Simulation summary

crystal	symmetry	method	enthalpy of formation [eV per atom]	expt.
TbAl₄	Imma	r2SCAN	-0.4	-
BaLaSi₂	Cmcm	r2SCAN	-0.7	-
Sr₂PdGe₃	Fmmm	r2SCAN	-0.8	-
Rb₂Sn₃O₇	Pnma	r2SCAN+rVV10	-1.9	-
Ba₃OsN₃	P6₃/m	r2SCAN	-0.7	-
Au₃Sn	I4/mmm	r2SCAN	0.0	-
V₃O₅	P-1	r2SCAN+U	-2.5	V3O5 (P2/c): formation enthalpy = -2.5043 eV/atom (298 K)
Chevrel-phase PrMo₆S₈	-	r2SCAN	-1.1	-
Ta2Te	P4/nmm	rev-vdW-DF2	-0.2	-
SrAg₆Si₂	P4/mmm	r2SCAN+rVV10	-0.2	-
chalcopyrite CuAlS2	I-42d	r2SCAN	-1.0	-
cubic SrSnO3	Pm-3m	r2SCAN	-2.4	-
ZrNb5C5	C2/m	r2SCAN	-0.7	-
chalcopyrite CuGaTe₂	-	HSE06	-0.4	formation enthalpy = -168.2 kJ/mol
MgNb₂O₆	Pbcn	r2SCAN	-3.0	formation enthalpy = -2576 kJ/mol (powder, DSC heat of reaction of MgO with Nb2O5)
YCuTeS	P2₁/c	r2SCAN+rVV10	-1.4	-
Mn₃Ni	Pmm2	r2SCAN	-0.1	-
In₂HfO₅	Cmcm	r2SCAN	-2.5	-
AuSn₃Se₂	I4/mmm	r2SCAN+rVV10	-0.3	-
Ba15MgZr12Ti4O48	Cm	r2SCANh	-3.5	-
Ba₃Co₁₀O₁₇	R-3m	r2SCAN	-1.7	-
Mg₁₄AlBi	P-6m2	r2SCAN	0.0	-
TiSnO4	P-421m	r2SCAN	-2.6	-
YGa	Cmcm	PBEsol	-0.7	formation enthalpy = -140 kJ/mol (powder, high-temperature direct synthesis calorimetry)
BiCuOS	P4/nmm	HSE06	-0.7	-
CuPtTe₄	P2/m	r2SCAN	-0.2	-
perovskite LuMnO₃	-	r2SCAN+U	-3.0	-
ordered KBr₀.₅Cl₀.₅	R-3m	r2SCAN+rVV10	-2.1	-
Sr2AuSb	Fm-3m	r2SCAN	-1.1	-
TaCo4Ni15	P4/mmm	r2SCAN	0.0	-
Y₄Si₃	I-43d	r2SCAN	-0.8	-
Sr₇Cu₁₆ZnO₂₄	Cm	r2SCAN+U	-1.5	-